Computed values

In4AlBPAs5 (Cm) / PET-MAD-S 1.6 (machine-learned potential) / bulk modulus B_0: 65 GPa
cubic perovskite BZO, relaxed from R3m / PBEsol / energy difference ΔE with respect to the Pm-3m phase: 0.03 meV/atom / polycrystalline Poisson's ratio ν (Hill average): 0.247 / longitudinal wave velocity of the polycrystalline aggregate: 6.873 km/s / isotropic aggregate V_S: 3.982 km/s / elastic Debye temperature θ_D: 536.9 K; vs experiment: Poisson's ratio 0.237 (polycrystal, 96% dense, 298 K), Debye temperature 544 K (from elastic constants, ultrasonic pulse echo)
copper(II) oxide (Fm-3m) / PBE+D3(BJ) / mean atomic volume: 9.3 Å3/atom; vs experiment: CuO (C2/c): volume 10.11 Å³/atom (diffraction)
magnesium sulphide (P4/nmm), under an applied pressure of 2 GPa / PBE / mean atomic volume: 19.5 Å3/atom; vs experiment: MgS (Fm-3m) at ambient pressure: volume 17.61 Å³/atom (diffraction)
CaTaVO6 (F-43m) / MACE-MPA-0+D3(BJ) (machine-learned potential) (remark: without LO-TO splitting) / highest phonon wavenumber at q = 0 (without LO–TO splitting): 929 1/cm
Sn2GeMgO4, atomically thin sheet, +1.6% uniaxial strain along the shortest lattice vector, other dimensions fixed / PBEsol / effective mass of electrons: 0.60 mₑ
In5AlSb6 (P-4m2) / PBEsol / mean atomic volume: 33.8 Å3/atom
Mo4SSe7 (Cm), [010] axis strained uniaxially by +1.6% / HSE06@PBE (remark: doubtful: the step to a band edge, which was taken from another method's bands, may not hold here) / theoretical band gap: 1.15 eV
MgSnO2 (P3m1) / LDA / formation energy from the elements: -1.79 eV atom⁻¹
Ag2AuSn (Pmm2) / MACE-MPA-0 (machine-learned potential) / formation energy from the elements: -0.06 eV atom⁻¹
ScAlN2 (P3m1) / r²SCAN / theoretical minimum direct band gap: 3.191 eV
BAs (P-6m2) / LDA / theoretical minimum direct band gap: 0.663 eV; vs experiment: BAs (F-43m): smallest direct gap 4.12 eV (298 K, ellipsometry)
Ti2N2ClBr (Pmm2) / PBE+D2 (remark: doubtful) / hole effective mass (harmonic mean over directions): 0.306 mₑ
Ga4Sb3Bi (Pmm2) / PBEsol / formation energy from the elements: -0.07 eV atom⁻¹
MnFe2 (Fmmm), +3% shear strain between [001] and [100] / LAK / density of states within about 0.2 eV of the Fermi energy: 0.734 states/eV per atom / Fermi velocity averaged over the Fermi surface: 3.944 10⁵ m/s / spin polarization ratio near the Fermi energy: -55.32 % / highest spin magnetic moment among all atomic sites: 3.221 Bohr magnetons
orthorhombic Cu2GeSe3 (Imm2), -0.5% biaxial strain in the (001) plane / r²SCAN / unit-cell edge length a: 3.966 Å / lattice constant b: 11.67 Å / lattice constant c: 5.574 Å / mass per unit volume: 5.621 g/cc / average nearest-neighbor distance ⟨d_NN⟩: 2.383 Å / min. Se–1NN distance: 2.372 Å; vs experiment: Cu2GeSe3 (Imm2): a = 5.589, c = 5.485 Å (298 K, on the paper's own axes); unstrained Cu2GeSe3 (Imm2): density 5.65 g/cm³